Computed values

## PbGaF<sub>7</sub>(010) slab in C2/m
r2SCAN+rVV10 results
depth of the conduction band minimum below the vacuum level in semilocal DFT: 9.08 eV
ionization energy (IE) calculated with a semilocal XC functional: 11.60 eV

## Cs<sub>2</sub>SrF<sub>4</sub> in I4/mmm
r2SCAN results
mean atomic volume: 23.9 Å^3/atom

## LaGdCl<sub>6</sub> in R3
r2SCAN results
formation energy per atom: -2.62 eV atom⁻¹

## Al<sub>8</sub>Cr<sub>7</sub>Se<sub>20</sub> in R3m
r2SCAN+rVV10 results
layer exfoliation energy: 15.8 meV/Å^2

## TlSnF3 in R3c
r2SCAN results
mean atomic volume: 20.5 Å^3/atom

## Rb17CuC18O18N18 in C2
derived from HSE06, and from the study of self-trapping (r2SCAN, with the carrier's self-interaction removed), with any spin-orbit correction results
computed bandgap with any SOC correction, minus the depth of the hole polaron level: 1.48 eV

## TlIn3As2P2 in Cmm2
r2SCAN results
net magnetization: 0.00 μB per atom

## Ac<sub>5</sub>OsS<sub>4</sub> in C2/m
r2SCAN results
mass density: 8.20 g/cm3
cohesive energy of the solid: 5.56 eV atom⁻¹
Fermi-level density of states: 0.55 per eV per atom

## Ni<sub>7</sub>Al<sub>2</sub>O<sub>10</sub> in P-1, ion: Cu, by: interstitial, directions: 1
r2SCAN+U (on a learned potential's structures, which DFT didn't relax again where its forces were small, with any size correction from that potential's own relaxations) results
E<sub>m</sub> (Cu_i, lowest-barrier path): 4.88 eV

## La<sub>3</sub>AlTiS<sub>7</sub> in P6<sub>3</sub>
r2SCAN results
mass density: 4.27 g/cm3
formation energy with respect to competing phases: 0 meV atom⁻¹
cohesive energy of the solid: 5.53 eV atom⁻¹

## Al<sub>8</sub>SbP<sub>7</sub> in P3m1
HSE06 results
computed band gap: 1.96 eV

## gallium vanadate in R-3
HSE06 results
computed band gap: 4.43 eV

## Ti<sub>15</sub>Ga<sub>5</sub>Sn<sub>4</sub> in Ima2
r2SCAN results
bulk modulus B: 117 GPa

## Hf<sub>15</sub>N<sub>16</sub> in Im-3m
r2SCAN results
bulk modulus B: 266 GPa

## Ag6Al5Si6BO24 in P1
HSE06 results
mean atomic volume: 12.8 Å^3/atom

## In2Te5 in C2/m
r2SCAN+rVV10 results
net magnetization: 0.00 μB per atom

## monoclinic vaterite (calcium carbonate) in C2/c
PBEsol ΔSCF, scaled to measurement results
estimated energy of the first Ce³⁺ 4f–5d absorption band: 3.52 eV

## PdTi<sub>8</sub>Ge<sub>4</sub>Te<sub>8</sub> in R-3m
r2SCAN results
mass density: 6.34 g/cm3
formation energy with respect to competing phases: 75 meV atom⁻¹
cohesive energy of the solid: 4.28 eV atom⁻¹
Fermi-level density of states: 0.43 per eV per atom

## Ra<sub>2</sub>BaLaPd<sub>4</sub> in Pm
r2SCAN results
mass density: 7.89 g/cm3
formation energy with respect to competing phases: 64 meV atom⁻¹
cohesive energy of the solid: 3.72 eV atom⁻¹
Fermi-level density of states: 0.47 per eV per atom

## In2AlN3 in Cmc21, (010) surface
r2SCAN results
surface energy: 1.72 J/m2

## germanium dibromide in Pnma
HSE06 results
computed band gap: 1.92 eV

## Lu15BiO24 in R-3
r2SCAN results
net magnetization: 0.00 μB per atom

## LiPr<sub>2</sub>Ni<sub>2</sub>(110) slab in P4/mbm
RPBE results
ΔE<sub>ads</sub> of undissociated N<sub>2</sub> at the RPBE level: -0.85 eV

## Au<sub>3</sub>Zn(0001) slab in R-3m
r2SCAN results
surface energy: 0.84 J/m2

## Hf<sub>7</sub>Nb<sub>2</sub>N<sub>9</sub> in Fm-3m
PBEsol results
formation energy per atom: -1.73 eV atom⁻¹

## Mg<sub>2</sub>Pt<sub>3</sub>O<sub>8</sub> in P4<sub>3</sub>32
r2SCAN results
mass density: 8.12 g/cm3
formation energy with respect to competing phases: 111 meV atom⁻¹
cohesive energy of the solid: 4.58 eV atom⁻¹

## Zn<sub>3</sub>BeS<sub>4</sub> in I-42m
r2SCAN+rVV10 results
rigidity modulus: 42 GPa
elastic modulus: 108 GPa

## KSc<sub>5</sub>O<sub>2</sub> in P-6m2
r2SCAN results
bulk modulus B: 71 GPa

## MgNi4Sb2 in I4/mcm
r2SCAN results
mass density: 7.75 g/cm3
formation energy with respect to competing phases: 64 meV atom⁻¹
cohesive energy of the solid: 3.83 eV atom⁻¹
Fermi-level density of states: 0.47 per eV per atom

## ZnPtO<sub>3</sub> in R-3
HSE06 results
computed band gap: 3.31 eV

## Tl<sub>16</sub>SrLa<sub>15</sub>Ti<sub>15</sub>VO<sub>64</sub> in P4mm
r2SCAN+U+rVV10 results
mass density: 7.23 g/cm3
formation energy with respect to competing phases: 39 meV atom⁻¹

## LaPtGe in I41md, (112) surface
PBEsol results
surface energy: 1.05 J/m2